## BaNiO3 [P63mc, #186], Hf_Ni, 1 in 6
GGA-PBEsol results
lattice parameter a: 5.649 angstrom
lattice constant c: 4.880 angstrom
average nearest-neighbor distance at the 6-coordinate dopant site: 2.070 angstrom
change in cell volume per atom: 4.094 %

## D019 MoCo3 [P63/mmc]
GGA-PBEsol results
lattice parameter a: 5.040 angstrom
lattice constant c: 4.029 angstrom
lab value: a = 5.125, c = 4.113 Å (DO19)

## Co2Si [Pnma], Zn substituting for Co (site 2 of 2), 1 in 16
r²SCAN results
lattice parameter a: 4.886 angstrom
lattice parameter b: 3.700 angstrom
lattice constant c: 7.035 angstrom
average nearest-neighbor distance at the 13-coordinate dopant site: 2.555 angstrom
change in cell volume per atom: 1.531 %

## TiPdGe [P-62m, #189], Pb_Ge (next to 6 Pd and 3 Ti), 11.1% Pb
r²SCAN results
lattice parameter a: 6.653 angstrom
lattice constant c: 3.758 angstrom
average nearest-neighbor distance at the 9-coordinate dopant site: 2.751 angstrom
change in cell volume per atom: 2.957 %

## stannite-type Cu2CdGeTe4, Pd_Cu, 1 in 8
r²SCAN results
lattice parameter a: 6.169 angstrom
lattice constant c: 12.11 angstrom
average nearest-neighbor distance at the 4-coordinate dopant site: 2.622 angstrom
change in cell volume per atom: 0.469 %

## HfZrNb2N4 [P3m1, #156]
r²SCAN results
lattice parameter a: 3.065 angstrom
lattice constant c: 11.03 angstrom

## WTi2C2Si [P3m1], Mn substituting for Ti (site 3 of 4), 1 in 16
r²SCAN results
lattice parameter a: 3.058 angstrom
lattice constant c: 17.59 angstrom
average nearest-neighbor distance at the 3-coordinate dopant site: 2.037 angstrom
change in cell volume per atom: -0.646 %

## AcScO3 [Imma, #74]
HSE results
lattice parameter a: 5.775 angstrom
lattice parameter b: 8.193 angstrom
lattice constant c: 5.831 angstrom

## Y5InAl2 [Fmmm]
r²SCAN results
lattice parameter a: 11.14 angstrom
lattice parameter b: 11.14 angstrom
lattice constant c: 14.39 angstrom

## TmSeO3Cl [Pnma, #62]
GGA-PBEsol results
lattice parameter a: 7.110 angstrom
lattice parameter b: 6.892 angstrom
lattice constant c: 8.702 angstrom
ρ_calc: 5.162 g/cc
average nearest-neighbour interatomic distance: 1.947 angstrom
shortest nearest-neighbor distance: 1.686 angstrom

## Cd2HgS2Se [I-4m2, #119], Br_S, 1 in 10
r²SCAN results
lattice parameter a: 4.279 angstrom
lattice constant c: 18.09 angstrom
average nearest-neighbor distance at the 4-coordinate dopant site: 2.975 angstrom
change in cell volume per atom: 3.009 %

## Ti6AlAs2 [P31m, #157]
r²SCAN results
lattice parameter a: 6.840 angstrom
lattice constant c: 3.628 angstrom

## Ca5VO6 [C2/m, #12]
r²SCAN results
remark: not the ground state
lattice parameter a: 5.764 angstrom
lattice parameter b: 9.983 angstrom
lattice constant c: 5.755 angstrom

## 1T-TaS2 [P-3m1]
r²SCAN+D3(BJ) results
lattice parameter a: 3.365 angstrom
lattice constant c: 5.923 angstrom
ρ_calc: 7.006 g/cc
average nearest-neighbour interatomic distance: 2.465 angstrom
average nearest-neighbor distance around Ta (CN = 6): 2.465 angstrom
lab value: a = 3.366, c = 5.898 Å (powder XRD refinement), density 7.16 g/cm³ (1s, x-ray)

## LiAg3I4 [I-42m, #121]
r²SCAN results
lattice parameter a: 6.535 angstrom
lattice constant c: 13.06 angstrom

## Ba3Sc4O9 [R-3m, #166], Rb_Ba (9-fold site), 8.33% Rb
r²SCAN results
lattice parameter a: 5.793 angstrom
lattice constant c: 23.80 angstrom
average nearest-neighbor distance at the 9-coordinate dopant site: 2.955 angstrom
change in cell volume per atom: 0.074 %